Calculations on trigonal ordered W₀.₅Mo₀.₅Al₅ (space group #149) (+1% [11̄00] uniaxial strain) with LDA yield a computed band gap of 0.00 eV.

In experiments on unstrained TaYBa2O6 (Fm-3m), the band gap is 4.6 eV (powder, diffuse reflectance). Calculations on cubic TaYBa₂O₆ (+2% strain along [110], no Poisson relaxation) with GLLB-SC yield a computed smallest direct gap of 6.105 eV.

With GGA-PBE, we obtain for monoclinic GaAlIn₂Sc₂N₆ (space group #8) a lattice constant a of 5.944 Å, a lattice constant b of 10.35 Å, a lattice constant c of 10.76 Å, a density of 5.022 g/cm³, a mean distance to the nearest neighbour of 2.006 Å and a β of the conventional cell of 90.17 °.

With GGA-PBEsol, we obtain for Ag2CuSn (space group Pmn21) (-3.6% biaxial strain in the (001) plane, other dimensions held) a mean distance to the nearest neighbour of 2.737 Å, a shortest distance from Cu to its first shell of neighbours of 2.746 Å and a longest distance from Cu to its first shell of neighbours of 2.925 Å.

With GGA-PBEsol, we obtain for hexagonal CoMnSc₁₂Te₄ (space group #189) (under an applied pressure of 2 GPa) a density of states within about 0.4 eV of the Fermi level of 1.001 states/eV per atom.

Measurements on unstrained MoN (P63mc) find a band gap of 0 eV (a metal, no gap). Calculations on hexagonal MoN (space group #187) (at the lattice parameters of NbN) with WC yield a computed band gap of 0.00 eV.

With GGA-PBEsol, we obtain for ZrTaNb4N6 (space group C2/m) (+1% biaxial strain in the (100) plane) a computed band gap of 0.00 eV.

Calculations on monoclinic GeSi₅ (space group #6) (shear strain of +2.4% between the [010] and [001] directions) with HSE06@PBE yield a computed smallest direct gap of 1.131 eV.

With PET-OMAD-S+D3(BJ) (machine-learned potential), we obtain for trigonal ordered Mg₀.₂₅Zn₀.₇₅O (space group #156) (ε_biax = +2.4% in the (0001) plane, all other strains zero) an energy relative to the unstrained cell of 12.95 meV/atom and a mean in-plane stress, positive in tension of 7.116 GPa.

Calculations on orthorhombic NiPtCoFe (space group #47) (-1% [010] uniaxial strain) with LDA yield a volume of 11.5 Å³ per atom.

Calculations on orthorhombic TaScCa₂O₆ (space group #25) with GGA-PBE (remark: doubtful) yield a mean electron effective mass of 0.93 electron masses.

With r²SCAN, we obtain for monoclinic AlIn₃Sc₂N₆ (space group #6) (-1% [100] uniaxial strain) a lattice constant a of 5.464 Å, a lattice constant b of 3.219 Å, a lattice constant c of 7.860 Å, a density of 6.551 g/cm³, a mean distance to the nearest neighbour of 2.205 Å and a shortest distance from N to its first shell of neighbours of 2.131 Å.